Li2MnTa3O8 [R3m] by r2SCAN → density of states N(E) averaged over approximately E_F ± 0.4 eV 0.275 states/eV per atom, electron spin polarization in an energy window around E_F 7.85 %, maximum local spin moment 4.314 μB
Hf2BiKO6 [Pmm2], +3% uniaxial deformation along [010], cell otherwise fixed by r2SCAN → axial stress under uniaxial loading (tensile positive) 7.083 GPa
ZrHfP2Br2, free-standing 2D crystal, keeping the HfZrP2Cl2 lattice by PBE (remark: doubtful) → m_e* 5.99 m_0
Si4C [C2/m], 9 GPa by GFN1-xTB (tight binding) → calculated band gap E_g 0.0 eV [experiment: Si0.8C0.2 (alloy, amorphous): band gap = 2.0 eV (film, plasma-deposited from SiH4 and C2H4)]
CaF2-type nickel disilicide, 16 GPa by PBE (remark: without LO-TO splitting) → highest optical phonon frequency at Γ 371 cm^-1
Bi4SnTe7 [P-3m1], (0001) biaxial strain, ε = +0.75% by HSE06@PBE (remark: doubtful: the step to a band edge, which was taken from another method's bands, may not hold here) → calculated band gap E_g 0.5 eV
BiGaPt2 [Pmmn] by rev-vdW-DF2 → lowest zone-center optical phonon frequency (negative if imaginary) -73.84 cm^-1
CuZnSi2 [Pmn21] by PET-OMat-S (machine-learned potential) (remark: without LO-TO splitting) → highest optical phonon frequency at Γ 339 cm^-1
corundum-type indium(III) oxide [R-3c], shear strain of +4.5% between the [1-100] and [0001] directions by PBEsol (remark: doubtful) → average ε_∞ 5.162, isotropically averaged refractive index n(λ → ∞) 2.272 [experiment: unstrained In2O3 (Ia-3): electronic permittivity = 4.08 (single crystal), refractive index = 1.958]
Al3Pd4Si [R3] by r2SCAN → density of states N(E) averaged over approximately E_F ± 0.2 eV 0.195 states/eV per atom
TiNbAlC [P-6m2], +1.6% biaxial strain in the (0001) plane by rSCAN → density of states N(E) averaged over approximately E_F ± 0.2 eV 0.342 states/eV per atom
Li2GeWSe6 [R3] by PET-MAD-S 1.6 (machine-learned potential) → mean atomic volume 22 Å3/atom
Ga5Al3Se8 [P3m1] by PBE+D3(BJ) → a 3.756 Å, lattice parameter c 32.02 Å, crystal density 4.505 g/cc, mean nearest-neighbour distance 2.464 Å
calcite-type vanadium borate, (0001) biaxial strain, ε = -2.4% by PBEsol → out-of-plane strain normal to (0001) 2.836 %
ZnSiO3 [C2/m], +2% uniaxial strain along [010] by r2SCAN → strain energy 3.594 meV/atom, axial stress under uniaxial loading (tensile positive) 5.983 GPa
Pb8SSe5Te2 [Pm] by rev-vdW-DF2 (remark: doubtful: the gap is so narrow that the bands may be inverted) → directional harmonic mean hole mass ⟨1/m_h*⟩⁻¹ 0.201 m_0
AlInN2 [P3m1] by SevenNet-0 (machine-learned potential) (remark: without LO-TO splitting) → highest optical phonon frequency at Γ 748 cm^-1
Ca4SbBiO [I4mm] by r2SCAN → mean atomic volume 26 Å3/atom
Cu2InGaO4 [C2/m] by LAK → m_e* 0.48 m_0
trigonal selenium, (0001) biaxial strain, ε = +1% by PBE+D3(BJ) (remark: doubtful) → low-frequency dielectric constant 24 [experiment: unstrained Se (hexagonal, P3121): static permittivity = 8.5 (300 K)]
Y3Sc2InN6 [P2/m] by PBEsol → heat of formation -1.6 eV per atom
Pb2SSe [P3m1] by TPSS → m_e* 0.30 m_0
HZO [P-4m2] by GW (G0W0@LDA) → calculated smallest direct gap 6.225 eV
body-centered tetragonal tin [I4/mmm] by LDA → mean atomic volume 26 Å3/atom [experiment: volume = 29.51 Å³/atom (diffraction)]